Computed values

Within HSE06, rhombohedral SbAs (antimony arsenide) in R3m (based on the r²SCAN-rVV10 crystal structure) is found to have a calculated band gap of 0.00 eV. Experimentally, it has a band gap of 0 eV (metallic, no gap). layered monoclinic germanium disulfide was studied in rev-vdW-DF2, where its calculated band gap equals 2.17 eV. Experiment gives GeS2 (amorphous) an optical gap of 3.07 eV (298 K, Tauc gap). rock-salt rubidium iodide in Fm-3m (based on the r²SCAN-rVV10 crystal structure) was studied in G₀W₀@r²SCAN, where its calculated band gap equals 6.53 eV. In the lab, RbI (Fm-3m) shows a band gap of 6.1 eV (rocksalt). Within HSE06+D3, orthorhombic Rb3Ti3O(PO4)3(P2O7) in Pca21 is found to have a calculated band gap of 4.50 eV. As measured, it has a band gap of 3.54 eV (orthorhombic, UV-Vis diffuse reflectance). LiZnP in F-43m (on the r2SCAN structure) was studied in LAK, where its calculated band gap equals 2.06 eV. As measured, it has a band gap of 2.04 eV (direct). orthorhombic BaZnF4 (barium zinc fluoride) in Cmc21 was studied in HSE06, where its calculated band gap equals 7.03 eV. Within HLE17, hexagonal copper(II) selenide (at the r²SCAN equilibrium geometry) is found to have a calculated band gap of 0.00 eV. Within QSGW with the vertex, wurtzite ZnS in P63mc (on the r2SCAN structure) is found to have a calculated band gap of 3.96 eV. Measurements on it find a band gap of 3.91 eV (2H, 2 K, gap at Gamma). rock-salt silver bromide (at the r²SCAN equilibrium geometry) was studied in LC-ωPBE, where its calculated band gap equals 6.89 eV. In experiments on AgBr (Fm-3m), the band gap is 2.5 eV (powder, UV-vis diffuse reflectance). CuN3 in I41/a was studied in LDA, where its calculated band gap equals 0.71 eV. In experiments on it, the band gap is 4.17 eV. Within CAM-B3LYP, monoclinic K2CuIn3Se6 in C2/c (based on the r²SCAN-rVV10 crystal structure) is found to have a calculated band gap of 4.38 eV. Within B3LYP, pyrite-type osmium disulfide in Pa-3 (at the r²SCAN equilibrium geometry) is found to have a calculated band gap of 1.21 eV. In experiments on it, the optical gap is 2.0 eV (298 K). CdI2-type GeI2 in P-3m1 (on the r2SCAN+rVV10 structure) was studied in G₀W₀@HSE06, where its calculated band gap equals 2.96 eV. As measured, it has a band gap of 2.59 eV (optical measurement). Within PBE0, trigonal Zn3In2S6 in P3m1 is found to have a calculated band gap of 1.39 eV. As measured, it has a band gap of 2.8 eV (optical absorption). Within r²SCANh, orthorhombic Bi2WO6 (bismuth tungstate) in Pca21 (at the r²SCAN equilibrium geometry) is found to have a calculated band gap of 3.26 eV. strontiofluorite (strontium fluoride) (at the r²SCAN equilibrium geometry) was studied in G₀W₀@r²SCAN, plus r²SCAN's shift by spin-orbit coupling, where its calculated band gap equals 11.08 eV.